Computed values

| crystal | space group | system | lab value | theory | remark | result |
|---|---|---|---|---|---|---|
| Ca5CdCu2 | Fmmm, orthorhombic | sodium substitutional on calcium (9-fold site), 1 in every 20 substituted | - | DFT (PBEsol) | - | near-Fermi-level density of states (DOS, window half-width ≈ 0.4 eV) 0.678 states/eV per atom |
| HfPt2S10Sn2 | P3m1, trigonal | - | - | DFT-LDA | - | calculated largest spacing between adjacent energy levels near the Fermi level 0.220 eV; calculated energy gap between occupied and unoccupied states 0.220 eV |
| (010)-oriented Al3NiY surface | Pnma, orthorhombic | thickness t = 6.0 Å | - | DFT-LDA | doubtful: it includes the strain energy of another functional's geometry | γ_surf 1.8 J m⁻² |
| CuFePt6 | P4/mmm, tetragonal | cobalt substitutional on iron, 1 in every 4 substituted | - | r2SCAN+rVV10 | - | energy of substitution 0.7 eV |
| LiNbO2 | R3m, rhombohedral | - | LiNbO2 (P63/mmc): volume 9.66 Å³/atom (diffraction) | MACE-MPA-0 (machine-learned potential) | - | cell volume per atom 10 Å^3/atom |
| YB2C2 | P4/mbm | neutral B vacancy, 40-atom cell | - | r2SCAN meta-GGA | - | near-Fermi-level density of states (DOS, window half-width ≈ 0.4 eV) 0.131 states/eV per atom |
| Si2Te3 | P-31m, trigonal | - | Si2Te3 (P-31c): formation enthalpy -0.159 eV/atom (mass spectrometry of vapour) | rev-vdW-DF2 | - | formation energy from the elements 0.0 eV per atom |
| C3MoSiTa | P3m1, trigonal | boron substitutional on carbon (next to 3 Mo and 1 Ta), 1 in every 12 substituted | - | r2SCAN+SOC | doubtful: the average over energy may be far from the value at the Fermi level itself, and can even change the other way | near-Fermi-level density of states (DOS, window half-width ≈ 0.4 eV) 0.412 states/eV per atom |
| HfN6NbTi4 | P4mm, tetragonal | - | - | r2SCAN meta-GGA | - | near-Fermi-level density of states (DOS, window half-width ≈ 0.4 eV) 0.403 states/eV per atom |
| (11-20)-oriented CuLuSi surface | P63/mmc, hexagonal | thickness t = 6.1 Å | - | DFT (PBEsol) | - | γ_surf 2.0 J m⁻² |
| Mo2S8TaV | Imm2, orthorhombic | neutral sulfur-site vacancy (site 3 of 4), supercell size: 24 atoms, reference: pure elements | - | DFT-LDA | doubtful: it includes the strain energy of another functional's geometry | energy of formation 3.8 eV |
| cubic BaSnO3 | Pm-3m | Er substituting for Ba, 1 in 8 | - | MS-B86bl | doubtful: it includes the strain energy of another functional's geometry | energy of substitution -0.2 eV |